Simulation summary

Within DFT (PBE), NbSiC$_2$ in P6$_3$mc, #186 is found to have a N(E) within ~0.2 eV of E$_F$ of 0.425 states/eV per atom. Within r2SCAN meta-GGA, NbMoCSi in R3m, #160 (-2.4% equibiaxial strain in (11-20)) is found to have a N(E) within ~0.2 eV of E$_F$ of 0.737 states/eV per atom, a Fermi-surface average of v$_F$ of 3.838 10⁵ m/s, a ΔE vs. the undeformed cell of 12.60 meV/atom and a mean in-plane stress σ$_∥$ (positive = tensile) of -6.517 GPa. CuGaSSe in Cc, #9 (+1.5% equibiaxial strain in (001)) was studied in PET-OMat-S (machine-learned potential), where its lowest optical-branch frequency at the BZ center (negative for an imaginary mode) equals 66.31 1/cm. Within rev-vdW-DF2, ZrSSe in P3m1 is found to have a volume per atom of 24 Å^3/atom. AlSb in Pa-3, #205 was studied in LAK, where its volume per atom equals 28 Å^3/atom. In experiments on AlSb (F-43m), the volume is 28.86 Å³/atom (diffraction). Within rev-vdW-DF2, Ge5SiN8 in I-4 is found to have an E$_f$ of -0.2 eV atom⁻¹. CdZnIn4O8 in F-43m was studied in DFT (PBEsol), where its shear modulus (VRH average) equals 50.52 GPa, its VRH Young's modulus equals 135.7 GPa, its C11 equals 193.8 GPa, its C12 equals 119.9 GPa and its C44 equals 62.29 GPa. Within DFT (PBEsol), La$_2$Bi in I4/mmm, #139 ((001) plane strained biaxially by +2.25%, remaining dimensions unchanged) is found to have a mean nearest-neighbor separation of 3.362 Å, a distance from bismuth to the closest atom in its first coordination shell of 3.371 Å and a distance from bismuth to the furthest atom in its first coordination sphere of 3.466 Å. Within PBE+D3(BJ), LiAlCl$_4$ in P-4m2, #115 is found to have a crystal density of 2.478 g cm⁻³, a mean nearest-neighbor separation of 2.327 Å, a lattice parameter a of 4.078 Å, a c-axis length of 7.081 Å and an average of the 2 shortest interatomic distances from the Cl site of 2.327 Å. Within WC, CdZn$_3$S$_4$ in P3m1, #156 is found to have a calculated smallest direct gap of 1.479 eV. In experiments on Cd0.25Zn0.75S (alloy, P63mc), the band gap is 3.2 eV (film, optical absorption). Within PET-OMat-S (machine-learned potential), Zr$_2$W$_2$C$_3$ in R3m, #160 is found to have a bulk modulus of 242 GPa. Within AM05, bcc Ta is found to have a volume per atom of 18 Å^3/atom. When it is measured, the volume is 18.06 Å³/atom (diffraction). MgZnO2 in R-3m was studied in PBE0+D3(BJ), where its calculated E$_g$ equals 4.9 eV. As measured, MgZnO2 (alloy, P63mc) has a band gap of 4.5 eV (film). Within DFT (PBEsol), zinc-blende InSb in F-43m (-0.8% uniaxial strain along [111]) is found to have a volume per atom of 35 Å^3/atom. In experiments on unstrained InSb (F-43m), the volume is 33.85 Å³/atom (diffraction). Within SevenNet-0 (machine-learned potential), In$_4$C$_3$ in R-3m, #166 (remark: without LO-TO splitting) is found to have a highest-frequency Γ mode without LO–TO splitting of 565 1/cm. t-ZrO$_2$ was studied in DFT (PBEsol), where its volume per atom equals 11 Å^3/atom. Experiment gives it a volume of 11.16 Å³/atom (diffraction). Hf$_2$CoCuSn$_2$ in P3m1, #156 was studied in DFT (PBE) (remark: doubtful), where its N(E) within ~0.2 eV of E$_F$ equals 0.149 states/eV per atom. Within DFT (PBEsol), Y2ScInN4 in R3m (-4.5% biaxial strain in the (0001) plane) is found to have a hole effective mass (harmonic mean over directions) of 0.414 m_e, a ΔE vs. the undeformed cell of 72.89 meV/atom and a mean in-plane stress σ$_∥$ (positive = tensile) of -21.02 GPa. Within r2SCAN meta-GGA, YInAlN$_3$ in P3m1, #156 (-3% equibiaxial strain in (0001)) (remark: doubtful) is found to have a hole effective mass (harmonic mean over directions) of 0.649 m_e. Within PBE+D3(BJ), W$_2$SSe$_3$ in P-6m2, #187 (uniaxially strained by -1% along [11-20]) is found to have a c-axis length of 25.30 Å, a crystal density of 9.225 g cm⁻³, a mean nearest-neighbor separation of 2.490 Å, a distance from sulfur to the closest atom in its first coordination shell of 2.415 Å, a distance from sulfur to the furthest atom in its first coordination sphere of 2.422 Å and an avg. transverse strain ε$_T$ of 0.157 %. Hf$_2$Ti$_2$VN$_5$ in R3m, #160 was studied in TPSS (remark: doubtful: it includes the strain energy of another functional's geometry), where its E$_f$ equals -1.6 eV atom⁻¹. Within rigid-ion Morse (force field), Ba$_2$CaTi$_3$O$_9$ in Cmmm, #65 (+3.6% shear, axes [001] and [100]) is found to have a ΔE vs. the undeformed cell of 6.257 meV/atom and a shearing stress of 4.510 GPa. Within r2SCAN meta-GGA, InAu$_2$Sb in P-6m2, #187 (remark: doubtful: it includes the strain energy of another functional's geometry) is found to have an E$_f$ of -0.2 eV atom⁻¹. Within DFT (PBE), C14 HfAl$_2$ in P6$_3$/mmc, #194 is found to have a N(E) within ~0.4 eV of E$_F$ of 0.361 states/eV per atom.